First-principles data

simple cubic germanium (Pm$\bar{3}$m), (001)-oriented surface, slab thickness = 16.3 Å by LDA → work function 4.43 eV; vs lab value: Ge (diamond, Fd-3m): work function 4.7 eV ((001) face, UPS)
AlTaO4 (C2/m), N substituting for O (site 1 of 4), 1 in 24 by r²SCAN (remark: doubtful: it includes the strain energy of another functional's geometry) → substitution energy 5.15 eV
CaGe (Cmcm), (001)-oriented surface, slab thickness = 7.9 Å by GGA-PBE (remark: doubtful: it includes the strain energy of another functional's geometry) → surface energy 0.64 J/m2
AlBAs$_2$ (R3m), (11$\bar{2}$0)-oriented surface, slab thickness = 3.7 Å by GGA-PBE → ionization energy 5.50 eV
BaPtP (P2$_1$3), Te substitutional on P (Te$_\text{P}$), 12.5% Te-doped by GGA-PBE → density of states within about 0.4 eV of the Fermi level 0.406 states/eV per atom
orthorhombic GeS (Pnma), sheet, 1 layer by rev-vdW-DF2 (remark: doubtful) → lattice constant b 4.415 Å
Mn$_3$Fe$_3$SbP$_2$ (P$\bar{6}$) by MACE-MPA-0 (machine-learned potential) → volume 12.5 Å³/atom
AlBAsSb (R3m), (11$\bar{2}$0)-oriented surface, slab thickness = 3.9 Å by r²SCAN (remark: doubtful: it includes the strain energy of another functional's geometry) → surface energy 0.17 J/m2
3R-gallium selenide, 2D form, 2 ML by WC → computed band gap 1.38 eV; vs lab value: GaSe (R3m): band gap 3.5 eV (film, doped, 1 layer, 77 K, Scanning tunnelling spectroscopy)
Al$_2$InGa$_2$P$_5$ (Imm2) by GFN1-xTB (tight binding) → shear modulus (Hill average) 35.32 GPa, Young's modulus (Hill average) 90.97 GPa, highest zone-centre vibration of the computed cell 402.7 cm⁻¹, energy of mixing from In3Ga2P5 and Al3Ga2P5 in the I-4m2 structure -66.59 meV/atom
WMo3 (C2/m), (100) surface, 4.4 Å film by GGA-PBEsol (remark: doubtful) → density of states within about 0.2 eV of the Fermi level 0.935 states/eV per atom
Mg$_4$PbP$_2$As$_2$ (P4/mmm), neutral P monovacancy (V$_\text{P}$), pure-element reservoirs, 36-atom supercell by SevenNet-l3i5 (machine-learned potential) (remark: doubtful: the cells may differ in a second way, such as a distortion that only some of them made, so their differences needn't come from the stated change) → defect formation energy -0.83 eV
zinc telluride (ZnTe) (I$\bar{4}$m2), neutral Zn monovacancy (V$_\text{Zn}$), biaxially strained by -1.2% in the (001) plane, supercell of 32 atoms, zinc-rich by MACE-MPA-0 (machine-learned potential) → defect formation energy 1.66 eV
Y$_2$ScInN$_4$ (Pmmm) by mBJ → computed widest gap near the Fermi level 1.644 eV, computed gap between filled and empty levels 1.644 eV
Ag$_3$Pb (Fm$\bar{3}$m) by GGA-PBE (remark: doubtful: the cell and its end members may not have kept one structure) → energy of mixing from Pb and Ag in the Im-3m structure 49.61 meV/atom
cupric oxide (CuO) (P4$_2$/mmc), at a (001) biaxial strain of +1% by GGA-PBE → lattice constant a 2.988 Å, lattice constant c 5.140 Å
magnesium plumbide (Mg$_2$Pb) (Fm$\bar{3}$m), Al substitutional on Pb (Al$_\text{Pb}$), 12.5% Al-doped by revTPSS → density of states within about 0.4 eV of the Fermi level 0.199 states/eV per atom
YAgIn (I4mm) by GGA-PBE → elastic constant C13 53.75 GPa, elastic constant C33 93.25 GPa, elastic constant C44 34.78 GPa, Poisson's ratio (Hill average) 0.313, longitudinal speed of sound in a polycrystal 3.633 km/s, transverse speed of sound in a polycrystal 1.895 km/s
Sn$_3$V$_2$O$_8$ (C2), 2D form, 1-layer by LDA+U → ionization energy 5.81 eV
lead (Pb), (001)-oriented film, with a thickness of about 7 Å by BLYP → computed band gap 0.00 eV
BN (F-43m), (110) surface, 5.1 Å film by HSE06@PBE → computed band gap 4.11 eV; vs lab value: bulk BN (zinc blende, F-43m): band gap 6.36 eV (8 K, luminescence excitation spectroscopy)
MnFe$_6$ (C2/m) by SevenNet-l3i5 (machine-learned potential) → bulk modulus 303 GPa
ordered Mg$_{0.5}$Zn$_{0.5}$O (Pmc2$_1$), (010)-oriented surface, slab thickness = 16.8 Å by LDA → ionization energy 5.48 eV
ordered Ga$_{0.5}$Al$_{0.5}$N (P3m1), (11$\bar{2}$0)-oriented surface, slab thickness = 6.3 Å by HSE06@PBE → ionization energy 6.75 eV